First-principles data

According to r²SCAN, silicon incorporated on the arsenic sublattice (Si_As) in CaAs2O6 (P-31m) (1 in every 6 substituted) has a lattice parameter a of 4.826 angstrom, a c lattice constant of 5.093 angstrom, a mean dopant-site bond length (CN = 6) of 1.784 angstrom and a per-atom volume change ΔV/V0 of -1.187 %. At the PET-OMat-S (machine-learned potential) level, the (100) ordered MnSi0.5Ge0.5 surface (P2_1) (13.9 Å thick layer) shows a γ_surf of 1.45 J m-2. At the MACE-MPA-0 (machine-learned potential) level, Zn4Hg3CdSe8 (R3m) shows a stiffness matrix element C44 of 14.39 GPa, a highest zone-center phonon frequency of the computed cell of 191.9 cm^-1, an energy relative to the composition-weighted average of CdZnSe2 and HgZnSe2 in their R3m forms of 0.285 meV per atom, a Poisson's ratio (Hill) of 0.339, a polycrystalline longitudinal sound velocity of 3.329 km s⁻¹ and a transverse sound velocity vt of the polycrystalline aggregate of 1.642 km s⁻¹. At the GGA-PBEsol level, monoclinic caustic soda shows a V/N of 10.4 Å³/atom. As measured, it has a volume of 10.98 Å³/atom (diffraction). At the GGA-PBE level, a neutral niobium vacancy (V_Nb) (next to 2 C and 4 N) in Nb5CN4 (I4/m) (30 atoms per supercell) shows an average outward relaxation of the first-neighbor shell around the defect of -0.034 angstrom and a maximum change in position of a host atom of 0.248 angstrom. At the GGA-PBEsol level, silicon incorporated on the aluminum sublattice (Si_Al) in C11b AlCr2 (I4/mmm) (with 20% silicon) shows a mean density of states in a window of roughly ±0.4 eV centred on EF of 0.757 states/eV per atom. At the PBE+D4 level, B2 potassium iodide shows a theoretical maximum gap around the Fermi energy of 3.450 eV and a theoretical gap between the highest occupied and lowest unoccupied levels of 3.450 eV. In experiments on KI (B1 (NaCl-type), Fm-3m), the band gap is 6.2 eV. According to LDA, the (0001) C40 niobium disilicide surface (P6_222) (10.9 Å thick layer) has a mean density of states in a window of roughly ±0.2 eV centred on EF of 0.789 states/eV per atom.